First-principles data

At the r²SCAN level, Ga3Al3N5P [P3m1, No. 156] shows a volume of 12.2 A^3/atom.

At the r²SCAN level, MgLaScO4 [I4mm] shows a volume of 12.3 A^3/atom.

In the lab, unstrained ZrO2 (P42/nmc) shows a volume of 11.16 Å³/atom (diffraction). At the rigid-ion Morse (force field) level, ZrO2 [P42/nmc] (+0.5% uniaxial strain along [110]) (remark: doubtful) shows a volume of 11.0 A^3/atom.

At the PET-OMat-S (machine-learned potential) level, Fe2Pd3 [I4/mmm] (remark: without LO-TO splitting) shows a highest optical phonon frequency at Γ of 202 cm-1.

At the PBEsol level, Mg3MnZn2O6 [P3m1] (P3m1 order with 12% unlike pairs) shows a ΔEf of -2.01 eV per atom.

At the RPBE level, a two-dimensional crystal of PbSnS2 (under an in-plane biaxial strain of +1.5%) (remark: doubtful) shows an ionisation energy of 4.97 eV.

According to LDA, WVSn2S8 [C2/m, No. 12] (+1.5% strain along [010], no Poisson relaxation) has a mean density of states in a window of roughly ±0.4 eV centred on EF of 0.467 states/eV per atom.

According to PBEsol, MgCoTi4O8 [F-43m, No. 216] (remark: doubtful) has a magnetization M of 0.07 μ_B/atom.

At the PBE level, rock-salt SnP [Fm-3m, No. 225] shows a Poisson's ratio (Voigt–Reuss–Hill average) of 0.253, a polycrystalline longitudinal sound velocity of 4.821 km/s, a S-wave velocity of the polycrystalline material of 2.773 km/s and a Debye temperature ΘD from the average sound velocity of 325.4 K.

According to PBEsol, RbW2O6 [Fm-3m, No. 225] (+3% biaxial strain parallel to (001)) has a volumetric mass density of 7.413 g/cm^3, an average nearest-neighbor distance of 2.052 Å, a minimum distance from O to its nearest neighbors of 1.925 Å, a d_max from O to its first coordination shell of 1.999 Å and an ε⊥ (normal to the (001) plane) of -0.800 %.

According to PBEsol, MgZnIr4O8 [F-43m, No. 216] has a volumetric mass density of 10.20 g/cm^3 and an average nearest-neighbor distance of 2.046 Å.

According to PBE+U, PbCu3Cr4O12 [R-3, No. 148] has a cell length a of 10.54 Å and a c of 6.422 Å.

At the r²SCAN level, Hf6ZrC4N3 [R3m, No. 160] shows a volumetric mass density of 12.18 g/cm^3, an average nearest-neighbor distance of 2.276 Å, a cell length a of 3.258 Å, a c of 55.74 Å and a mean distance d_avg of the 6 nearest atoms from the Zr site of 2.318 Å.

According to r²SCAN, Pr2CoTiO6 [Fm-3m, No. 225] has a Fermi-level density of states of 1.804 states/eV per atom, a spin polarization near the Fermi level of 100 % and a largest atomic spin magnetic moment of 2.186 μB.

At the r2SCAN+rVV10 level, CdZrO2Br2 [P4mm, No. 99] (under an applied pressure of 2 GPa) shows a conduction-band effective mass of 0.39 m0.

According to r²SCAN, K3CrF7 [P4/mbm, No. 127] has a largest atomic spin magnetic moment of 1.950 μB.

According to WC, CoPtPdNi [Cmmm, No. 65] (+1% strain applied along the [001] axis) has a computed Eg of 0.00 eV.

At the r²SCAN level, NaBaHfBiO6 [F-43m] (-0.75% uniaxial strain along [110]) shows a volume of 14.2 A^3/atom.

At the PBE0@PBE level, Sr2SbPO6 [Fm-3m, No. 225] shows a computed Eg of 3.63 eV.

At the PET-OMat-S (machine-learned potential) level, InNbS4 [R-3m] (at 20 GPa) shows a volume of 15.9 A^3/atom.

According to PBEsol+D3(BJ), a two-dimensional crystal of BiSbTe3 (under an in-plane biaxial strain of +0.8%) has an ionisation energy of 5.02 eV.

According to PBE, WMoO6 [P4mm] (-0.8% uniaxial strain along [100]) has a computed Eg^dir of 0.194 eV.

At the PBE level, Ti2NbCo2Al3 [Pmm2, No. 25] (-3.6% strain along [100], no Poisson relaxation) shows an average nearest-neighbor distance of 2.562 Å, a minimum distance from Nb to its nearest neighbors of 2.559 Å and a d_max from Nb to its first coordination shell of 2.812 Å.

According to r²SCAN, TiMo3N4 [P2/m] (+0.8% biaxial strain in the (001) plane) has a d_max from Mo to its first coordination shell of 2.202 Å and an ε⊥ (normal to the (001) plane) of -0.385 %.

According to optB88-vdW, Li2TaNbO6 [R-3, No. 148] (+0.8% strain applied along the [0001] axis) has a computed Eg^dir of 3.120 eV.

In experiments on unstrained GaAs (F-43m), the band gap is 1.4 eV (300 K). At the PBEsol level, GaAs ([110], [001] shear strain component = +4.5%) shows a computed Eg^dir of 0.251 eV.

According to PBEsol, FeB-type TiSi [Pnma] (+0.8% uniaxial strain along [001]) has a mean density of states in a window of roughly ±0.2 eV centred on EF of 0.305 states/eV per atom, a strain energy of 0.784 meV per atom and a uniaxial stress (+ tensile, − compressive) of 2.287 GPa.

At the PBE level, ZnGeN2 [R3m, No. 160] shows a volumetric mass density of 5.753 g/cm^3, an average nearest-neighbor distance of 1.892 Å, a cell length a of 3.224 Å and a c of 15.97 Å.

At the AM05 level, hexagonal-diamond Ge ([11-20], [0001] shear strain component = +3.6%) shows a lowest zone-center optical phonon frequency (negative if imaginary) of 51.08 cm-1.

At the LDA level, NbRu2Ag [Fm-3m, No. 225] shows a mean density of states in a window of roughly ±0.2 eV centred on EF of 1.182 states/eV per atom and an average band velocity magnitude at EF of 3.417 10⁵ m/s.

According to r²SCAN, ZnCd2F2Br4 [I4/mmm, No. 139] has a volume of 29.9 A^3/atom.

According to PBE, SnGeS4 [P3m1, No. 156] has a conduction-band effective mass of 0.39 m0.